{"compound": "GaAl5SbAs5", "space_group": "P3m1", "method": "TPSSh", "volume [Å³/atom]": 24.0}
{"compound": "triclinic BiSb3S4Br4", "space_group": "P1, triclinic", "method": "rVV10", "volume [Å³/atom]": 28.0}
{"compound": "rhombohedral LiBiS2", "space_group": "R-3m, rhombohedral", "system": "+1.5% (0001) biaxial strain", "method": "LDA", "volume [Å³/atom]": 20.5}
{"compound": "trigonal Ti2SSeTe2", "space_group": "P3m1, trigonal", "method": "LDA", "volume [Å³/atom]": 22.4}
{"compound": "orthorhombic ZrTi5", "space_group": "Cmmm, orthorhombic", "method": "SevenNet-0 (machine-learned potential)", "remark": "doubtful: it relaxed to a cell whose proportions differ from the given one's by over 8%", "volume [Å³/atom]": 18.3}
{"compound": "orthorhombic Al4SbP3", "space_group": "Amm2, orthorhombic", "method": "PBEsol", "volume [Å³/atom]": 22.4}
{"compound": "rhombohedral RbKBr2", "space_group": "R-3m, rhombohedral", "method": "LDA", "volume [Å³/atom]": 34.6}
{"compound": "rhombohedral Pb3TeSe8", "space_group": "R-3m, rhombohedral", "method": "rVV10", "volume [Å³/atom]": 28.1}
{"compound": "rhombohedral Ga2PbBr6", "space_group": "R3, rhombohedral", "method": "PET-OMat-S+D3(BJ) (machine-learned potential)", "volume [Å³/atom]": 33.3}
{"compound": "tetragonal MnAlPb", "space_group": "I4mm, tetragonal", "method": "r2SCAN", "remark": "doubtful: it relaxed to a cell whose proportions differ from the given one's by over 8%", "volume [Å³/atom]": 20.4}
{"compound": "trigonal Mg3HgZn4Te8", "space_group": "P3m1, trigonal", "method": "r2SCAN", "volume [Å³/atom]": 31.4}
{"compound": "tetragonal Sc2InGaN4", "space_group": "P4mm, tetragonal", "method": "PET-OMAD-S+D3(BJ) (machine-learned potential)", "volume [Å³/atom]": 10.9}
{"compound": "rhombohedral NaAg2BiCl6", "space_group": "R3, rhombohedral", "method": "LDA", "volume [Å³/atom]": 24.0}
{"compound": "tetragonal ScRh2Pt", "space_group": "P4/mmm, tetragonal", "method": "PET-OMat-S (machine-learned potential)", "volume [Å³/atom]": 15.4}
{"compound": "trigonal Cd2HgS2Te", "space_group": "P3m1, trigonal", "method": "r2SCAN", "volume [Å³/atom]": 28.6}
{"compound": "ScAlN2", "space_group": "P-4m2", "system": "at 4.5 GPa", "method": "SCAN", "volume [Å³/atom]": 12.0}
{"compound": "monoclinic zinc molybdate (ZnMoO4)", "space_group": "P21/c, monoclinic", "system": "-1% (001) biaxial strain", "method": "PET-OMAD-S (machine-learned potential)", "volume [Å³/atom]": 25.8, "experimental value": "unstrained ZnMoO4 (P-1): volume = 14.27 Å³/atom (diffraction)"}
{"compound": "orthorhombic TaV2Mn", "space_group": "Immm, orthorhombic", "method": "TM", "volume [Å³/atom]": 13.7}
{"compound": "RuPt2", "space_group": "P-3m1", "method": "LAK", "volume [Å³/atom]": 15.4}
{"compound": "tetragonal WPd3", "space_group": "I4/mmm, tetragonal", "system": "uniaxial strain ∥ [110]: -1%", "method": "HSE06", "volume [Å³/atom]": 14.6}
{"compound": "tetragonal NbMoPt6Zn4", "space_group": "I4/mmm, tetragonal", "method": "HSEsol", "volume [Å³/atom]": 14.3}
{"compound": "V2Ag3Au5", "space_group": "Amm2", "method": "PBEsol", "remark": "doubtful", "volume [Å³/atom]": 16.2}
{"compound": "tetragonal osmium tetroxide (OsO4)", "space_group": "I-42m, tetragonal", "system": "at 8 GPa", "method": "rVV10", "volume [Å³/atom]": 12.4, "experimental value": "OsO4 (C2) at ambient pressure: volume = 16.43 Å³/atom (diffraction)"}
{"compound": "BaSrCl4", "space_group": "R-3m", "method": "vdW-DF3-opt1", "volume [Å³/atom]": 29.6}
{"compound": "orthorhombic Ti2CN", "space_group": "Pnnm, orthorhombic", "method": "LDA", "volume [Å³/atom]": 9.4}
{"compound": "tetragonal Zr2AgCu", "space_group": "P4mm, tetragonal", "method": "LDA", "volume [Å³/atom]": 17.7}
{"compound": "ThNBr", "space_group": "P4/nmm", "system": "-0.5% biaxial strain in the (001) plane", "method": "r2SCAN", "volume [Å³/atom]": 22.7}
{"compound": "tetragonal CaRh2Ge2", "space_group": "I4/mmm, tetragonal", "method": "PBEsol", "volume [Å³/atom]": 17.5}
{"compound": "L11 PdAg", "method": "SevenNet-l3i5 (machine-learned potential)", "volume [Å³/atom]": 16.6}
{"compound": "anatase (titanium dioxide)", "method": "BEEF-vdW", "volume [Å³/atom]": 11.8, "experimental value": "volume = 11.37 Å³/atom (298 K, diffraction)"}
{"compound": "monoclinic Ta5Ru", "space_group": "C2/m, monoclinic", "method": "HSE12s", "volume [Å³/atom]": 17.1}
{"compound": "Sc3Te2Se", "space_group": "P-3m1", "system": "-4.5% uniaxial strain along [0001]", "method": "PBEsol", "volume [Å³/atom]": 22.6}